Ni substituting for Co in MgLaCoAl2 in P4/mmm, tetragonal (1 in 8) was studied in DFT-PBEsol, where its substitution energy E_sub equals -0.01 eV.
Within rVV10, Al substituting for Pt (site 1 of 2) in TiPt4Se10 in P-3m1, trigonal (1 in 12) is found to have a DOS within ~0.4 eV of EF of 0.305 states/eV per atom.
A neutral missing Zr atom (17-fold site) in Zr5CSb3 in P63/mcm, hexagonal (36-atom cell) was studied in DFT-HSE06, where its DOS within ~0.4 eV of EF equals 0.378 states/eV per atom.
Within DFT-PBEsol, Te substituting for P (site 4 of 4) in B3P2Sb in P3m1 (1 in 16) is found to have a substitution energy E_sub of 2.69 eV.
Within PET-MAD-S 1.6 (machine-learned potential), RbWCl6 in R-3m, rhombohedral is found to have a modulus of rigidity (Hill average) of 6.01 GPa, a modulus of elasticity (Hill average) of 15.70 GPa, a C11 of 19.40 GPa, a C12 of 11.01 GPa, a C13 of 7.31 GPa and a C33 of 33.40 GPa.
Within PET-MAD-S 1.6 (machine-learned potential), Al7P4As3 in R3, rhombohedral is found to have a C44 of 38.89 GPa, an ω_max(Γ) of the simulation cell of 422.1 cm⁻¹, a ν_VRH of 0.251, a HV (empirical estimate) of 6.640 GPa, a longitudinal wave speed cL in a polycrystal of 6.680 km s⁻¹ and a polycrystalline transverse sound velocity of 3.852 km s⁻¹.
A (110) film of CsSnS3 (about 7 Å thick) was studied in DFT (LDA), where its theoretical band gap equals 1.88 eV.
Within DFT-r2SCAN, neutral Ag on the Cu site (site 3 of 3) in AgCu7 in Cmmm, orthorhombic (32-atom cell) is found to have an avg. 1NN radial relaxation around the defect (+ outward, − inward) of 0.056 Å and a displacement d_max of the most displaced host atom of 0.079 Å.
Within HISS, the (100) surface of BaZnO2 in Pna21 (12.6 Å film) is found to have a theoretical band gap of 3.51 eV.
Within SCAN+rVV10, the (100) surface plane of Ca2AsH in P4/nmm, tetragonal (4.4 Å film) is found to have a theoretical min. direct gap of 2.248 eV.
Within MACE-MPA-0 (machine-learned potential), Mo substituting for Cu in stannite Cu2HgSnTe4 (1 in 8) is found to have a substitution energy E_sub of 2.05 eV.
delafossite copper scandium oxide in R-3m, rhombohedral was studied in DFT-HSE06, where its C44 equals 20.90 GPa, its ν_VRH equals 0.346, its longitudinal wave speed cL in a polycrystal equals 6.845 km s⁻¹, its polycrystalline transverse sound velocity equals 3.321 km s⁻¹ and its elastic Debye temperature θD equals 475.2 K.
Within DFT-PBEsol, Mg substituting for Si (site 4 of 11) in Ge3Si11 in Cm, monoclinic (3.03% Mg) is found to have a theoretical width of the largest electronic gap close to EF of 0.235 eV and a theoretical energy separation between the highest filled and lowest empty states of 0.000 eV.
Zr2Ni2Li in P4/mbm, tetragonal was studied in DFT (LDA), where its DOS within ~0.4 eV of EF equals 0.804 states/eV per atom.
Within DFT-PBEsol, Au2AgInSb in P3m1, trigonal is found to have a DOS within ~0.4 eV of EF of 0.379 states/eV per atom.
Within MACE-MPA-0 (machine-learned potential), the (0001) surface plane of Ni3In in P63/mmc, hexagonal (4.2 Å film) is found to have a surface energy σ of 1.31 J m⁻².
Within DFT-HSE06, a neutral missing Ga atom in Sc2NiGa in P4/mmm, tetragonal (32-atom cell) is found to have a DOS within ~0.4 eV of EF of 0.469 states/eV per atom.
A neutral missing Sc atom (8-fold site) in Sc4Pt2PdAg in R-3m, rhombohedral (32-atom cell) was studied in DFT-r2SCAN, where its avg. 1NN radial relaxation around the defect (+ outward, − inward) equals -0.271 Å and its displacement d_max of the most displaced host atom equals 1.005 Å.
Within DFT-HSE06, the (11-20) surface plane of ordered ScTe0.5S0.5 in P63/mmc, hexagonal (5.7 Å film) (remark: doubtful: it includes the strain energy of another functional's geometry) is found to have a surface energy σ of 0.83 J m⁻².
The (010) surface of SrMg5In6 in Cmmm (7.1 Å film) was studied in DFT-HSE06, where its theoretical band gap equals 0.00 eV.
A (100) surface slab of Zr4N5 (about 11 Å thick) was studied in DFT-PBEsol, where its DOS within ~0.2 eV of EF equals 0.156 states/eV per atom.
B substituting for C in Ti3ZnCN in P-3m1, trigonal (1 in 8) was studied in DFT-PBEsol, where its DOS within ~0.4 eV of EF equals 0.489 states/eV per atom.
Within PBEsol+DMFT, Si substituting for Ge in MnCo2Ge in P4/mmm, tetragonal (12.5% Si) is found to have a highest long-lived on-site d-electron moment in the paramagnetic (PM) phase of 3.359 μB and a maximum equal-time d-shell moment of 3.547 μB.
Within DFT-HSE06, S substituting for Se (6-fold site) in ScAgSe2 in R3m, rhombohedral (1 in 14) is found to have a substitution energy E_sub of -0.16 eV.
V2Se3 in Cm was studied in DFT-PBEsol, where its DOS within ~0.4 eV of EF equals 0.739 states/eV per atom.
Within DFT-PBEsol, the (100) surface of BaGaAl in P4/nmm (4.4 Å film) is found to have an E_vac − E_CBM of 2.64 eV.
The (001) surface plane of MnIr4 in I4/m, tetragonal (5.7 Å film) was studied in DFT-r2SCAN (remark: not the ground state), where its surface energy σ equals 2.93 J m⁻².
CaPdGa2Ge in I4mm, tetragonal was studied in vdW-DF3-opt1, where its theoretical band gap equals 0.00 eV.
The (001) surface plane of Cu3Nb2O8 in P-1, triclinic (17.3 Å film) was studied in DFT-HSE06 (remark: not the ground state), where its theoretical band gap equals 2.97 eV. Experimentally, Cu3Nb2O8 (P-1) has a band gap of 2.5 eV (film, 145 nm, 295 K, UV-vis absorption edge).
Neutral Sb on the Au site in Ni3AuSb8 in R-3, rhombohedral (48-atom cell, from the pure elements) was studied in DFT-PBEsol, where its defect formation energy equals 0.81 eV.
Na2H6N4C4O5F in Cm, monoclinic (close pair) was studied in DFT-r2SCAN, where its theoretical width of the largest electronic gap close to EF equals 2.401 eV and its theoretical energy separation between the highest filled and lowest empty states equals 2.401 eV.
γ-molybdenum monocarbide in P-6m2, hexagonal was studied in DFT (LDA), where its theoretical band gap equals 0.00 eV. As measured, MoC (phase not stated) has a band gap of 0 eV (a metal, no gap).